1. wurtzite gallium nitride in P6₃mc, #186, uniaxially strained by +2% along [11̄00]: DFT-PBEsol (remark: without LO-TO splitting) highest phonon wavenumber at q = 0 (without LO–TO splitting) 671 cm⁻¹; vs expt.: unstrained GaN (P63mc): highest zone-centre phonon 692 cm⁻¹ (300 K, inelastic x-ray scattering)
2. GeSi₇ in P4̄3m, #215: PET-MAD-S 1.6 (machine-learned potential) (remark: without LO-TO splitting) highest phonon wavenumber at q = 0 (without LO–TO splitting) 499 cm⁻¹
3. NaSb in P4/mmm: DFT-PBEsol (remark: without LO-TO splitting) highest phonon wavenumber at q = 0 (without LO–TO splitting) 181 cm⁻¹
4. t-selenium: PBE+D3(BJ) (remark: without LO-TO splitting) highest phonon wavenumber at q = 0 (without LO–TO splitting) 203 cm⁻¹; vs expt.: highest zone-centre phonon 237 cm⁻¹ (trigonal, A1 mode, Raman scattering)
5. Cd₆GaBi in R3̄m, #166: PET-OMat-S (machine-learned potential) (remark: without LO-TO splitting) highest phonon wavenumber at q = 0 (without LO–TO splitting) 110 cm⁻¹
6. PbGeC2 in P3m1: DFT-PBEsol (remark: without LO-TO splitting) highest phonon wavenumber at q = 0 (without LO–TO splitting) 727 cm⁻¹
7. zinc-blende ZnS: DFT (LDA) (remark: without LO-TO splitting) highest phonon wavenumber at q = 0 (without LO–TO splitting) 298 cm⁻¹; vs expt.: highest zone-centre phonon 276.9 cm⁻¹ (inelastic neutron scattering at room temperature)
8. TaCo₂Sn in Fm3̄m, #225: MACE-MPA-0 (machine-learned potential) (remark: without LO-TO splitting) highest phonon wavenumber at q = 0 (without LO–TO splitting) 207 cm⁻¹
9. TiSiC2 in R3m, -0.75% biaxial strain in the (0001) plane: DFT-PBEsol (remark: without LO-TO splitting) highest phonon wavenumber at q = 0 (without LO–TO splitting) 759 cm⁻¹
10. scheelite-type strontium tungstate, at 4 gigapascals: DFT-PBE (remark: without LO-TO splitting) highest phonon wavenumber at q = 0 (without LO–TO splitting) 912 cm⁻¹; vs expt.: SrWO4 (I41/a) at ambient pressure: highest zone-centre phonon 921 cm⁻¹ (room-temperature Raman scattering)
11. Li₆SbBi in R3̄m, #166, -0.5% (0001) biaxial strain: DFT-PBEsol (remark: without LO-TO splitting) highest phonon wavenumber at q = 0 (without LO–TO splitting) 411 cm⁻¹
12. SnSi₄C₅ in I4̄m2, #119: MACE-MPA-0 (machine-learned potential) (remark: without LO-TO splitting) highest phonon wavenumber at q = 0 (without LO–TO splitting) 815 cm⁻¹
13. WZrTi2Si8 in Amm2: PET-MAD-S 1.6 (machine-learned potential) (remark: without LO-TO splitting) highest phonon wavenumber at q = 0 (without LO–TO splitting) 459 cm⁻¹
14. Zr₄CoHg in I422, #97: MACE-MPA-0 (machine-learned potential) (remark: without LO-TO splitting) highest phonon wavenumber at q = 0 (without LO–TO splitting) 193 cm⁻¹
15. GaSbSTe2 in R3m: PBE+D3(BJ) (remark: without LO-TO splitting) highest phonon wavenumber at q = 0 (without LO–TO splitting) 233 cm⁻¹
16. Sc₂CoNbO₆ in C2/m, #12: SevenNet-l3i5 (machine-learned potential) (remark: without LO-TO splitting) highest phonon wavenumber at q = 0 (without LO–TO splitting) 670 cm⁻¹
17. W2MoSi6 in C222, +0.8% biaxial strain in the (100) plane: DFT-PBE (remark: without LO-TO splitting) highest phonon wavenumber at q = 0 (without LO–TO splitting) 401 cm⁻¹
18. SnSiO₄ in P2₁, #4: SevenNet-0 (machine-learned potential) (remark: without LO-TO splitting) highest phonon wavenumber at q = 0 (without LO–TO splitting) 1110 cm⁻¹
19. Ga5AlP2As4 in R3: PET-OMAD-S+D3(BJ) (machine-learned potential) (remark: without LO-TO splitting) highest phonon wavenumber at q = 0 (without LO–TO splitting) 412 cm⁻¹
20. La₂YSc₃O₉ in P3̄m1, #164: MACE-MPA-0 (machine-learned potential) (remark: without LO-TO splitting) highest phonon wavenumber at q = 0 (without LO–TO splitting) 813 cm⁻¹
21. iron palladium in R3̄m, #166: EAM (force field) (remark: without LO-TO splitting) highest phonon wavenumber at q = 0 (without LO–TO splitting) 245 cm⁻¹
22. Ta₂NbC₃ in P6̄m2, #187: PET-OMat-S (machine-learned potential) (remark: without LO-TO splitting) highest phonon wavenumber at q = 0 (without LO–TO splitting) 669 cm⁻¹
23. Cs₂FCl in R3̄m, #166: PET-MAD-S 1.6 (machine-learned potential) (remark: without LO-TO splitting) highest phonon wavenumber at q = 0 (without LO–TO splitting) 180 cm⁻¹
24. Fe₂ZnB₂ in Cmmm, #65: MACE-MPA-0 (machine-learned potential) (remark: without LO-TO splitting) highest phonon wavenumber at q = 0 (without LO–TO splitting) 872 cm⁻¹